* Ag4Al3 (space group Immm, #71), biaxial ε∥ = -1%, (001) plane: HISS theoretical band gap 0.00 eV
* PbCdSn2Se4 (space group C2/m, #12): r2SCAN+rVV10 E_f -0.54 eV/atom
* LuZrCu2Ga2 (space group P-6m2, #187): DFT (PBEsol) V/N 16.8 Å³ per atom
* Hf2InC MAX phase, external pressure of 16 GPa: MS0 DOS near EF (about ±0.2 eV) 0.228 states/eV per atom
* Ta3Ir (space group Pm-3n): DFT (PBEsol) DOS near EF (about ±0.2 eV) 0.442 states/eV per atom, Hill shear modulus 131.2 GPa, Young's modulus (Voigt–Reuss–Hill average) 337.4 GPa, second-order elastic constant C11 524.3 GPa, second-order elastic constant C12 131.1 GPa, second-order elastic constant C44 99.57 GPa
* TiPd2O6 (space group P-31m, #162): DFT (PBEsol) Hill shear modulus 107.3 GPa, Young's modulus (Voigt–Reuss–Hill average) 277.6 GPa, second-order elastic constant C11 397.5 GPa, second-order elastic constant C12 173.4 GPa, second-order elastic constant C13 176.3 GPa
* GeSe (space group P-1, #2): DFT-LDA V/N 25.2 Å³ per atom; vs experimental value: GeSe (Pnma): volume 22.57 Å³/atom (diffraction)
* In5As2Sb3 (space group R3m), +1.5% biaxial strain in the (11-20) plane: PET-OMAD-S (machine-learned potential) V/N 32.6 Å³ per atom